DFT results

Task: estimate the GFN1-xTB (tight binding) result for Al6P5As (P-4m2, #115) (remark: without LO-TO splitting).
Answer: highest-frequency Γ mode without LO–TO splitting 426 1/cm

Q: What does PBE+U give for SnTiSr2O6 (I4/m, #87)?
A: The mean atomic volume is 13.2 A^3/atom.

Task: estimate the PET-OMat-S (machine-learned potential) result for AlGaIn2Sb4 (Pm, #6).
Answer: GH 22.02 GPa, Young's modulus (Voigt–Reuss–Hill average) 56.02 GPa, polycrystalline Poisson's ratio ν (Hill average) 0.272, estimated Vickers hardness (empirical correlation) 3.325 GPa, longitudinal sound velocity vl (polycrystalline) 3.719 km s⁻¹ and S-wave velocity of the polycrystalline material 2.082 km s⁻¹

Task: estimate the PBE0+D3(BJ)-ATM result for LaYAl2O6 (R32) (+3.6% uniaxial strain along [11-20]) (remark: doubtful: the cells may differ in a second way, such as a distortion that only some of them made, so their differences needn't come from the stated change).
Answer: calculated band gap 6.68 eV

Q: What does PBE+U give for Y4Mn3ZnO12 (P-1)?
A: The lattice constant a is 5.305 Å, the cell length b is 5.699 Å and the cell parameter along the c axis is 7.628 Å.

Q: What does PBE0@PBE give for CuAu-ordered Ga2AsP (biaxial ε∥ = +2%, (001) plane)?
A: The calculated band gap is 1.91 eV.
Experiment gives unstrained Ga2AsP (alloy, F-43m) a band gap of 2.0 eV (300 K).

Task: estimate the GGA-PBEsol result for SnGeTe2 (P4/mmm, #123) ((100) in-plane biaxial strain of +2%, no out-of-plane cell relaxation).
Answer: frequency of the lowest Γ-point optical mode (negative values denote imaginary frequencies) -102.5 1/cm

Task: estimate the MACE-MPA-0 (machine-learned potential) result for NiCo4Si10 (R-3m, #166).
Answer: frequency of the lowest Γ-point optical mode (negative values denote imaginary frequencies) 69.14 1/cm

Task: estimate the GGA-PBEsol result for a sheet of SbVN2Cl2 (-0.8% biaxial strain in its plane).
Answer: ⟨dNN⟩ 2.233 Å, thickness d from the bottommost to the topmost atom 6.256 Å, minimum first-shell distance around Cl 2.589 Å and longest Cl bond length in the first coordination shell 2.839 Å

Task: estimate the r2SCAN meta-GGA result for Cd2SSe (P-4m2) (P-4m2 order with 33% unlike pairs).
Answer: calculated band gap 1.21 eV

Task: estimate the GGA-PBEsol result for Ti2CaPbO6 (Pmm2, #25).
Answer: ΔHf -2.77 eV per atom

Q: What does WC give for HfRbCsF6 (P3m1, #156)?
A: The mean atomic volume is 17.6 A^3/atom.

Q: What does WC give for B1 chromium nitride (remark: not the ground state)?
A: The electronic density of states near the Fermi level (within about 0.2 eV) is 1.194 states/eV per atom, the mean magnitude of the group velocity on the Fermi surface is 2.421 10⁵ m/s, the degree of spin polarisation around EF is 58.32 % and the maximum spin magnetic moment on a single atom is 1.811 Bohr magnetons.
As measured, CrN (Fm-3m) has an ordered moment of 2.4 μB (for Cr, in the orthorhombic phase below the Néel point, by neutron diffraction).

Task: estimate the PET-OMat-S (machine-learned potential) result for HfGe4SiN8 (C2/m).
Answer: mean atomic volume 10.5 A^3/atom

Task: estimate the SCAN result for Al2InScN4 (P4/mmm, #123) (remark: doubtful).
Answer: directionally averaged hole effective mass (harmonic mean) 0.482 m_0

Q: What does HSE06@PBE give for AlBNP (P-6m2, #187) (at 1 GPa)?
A: The calculated minimum direct band gap is 1.238 eV.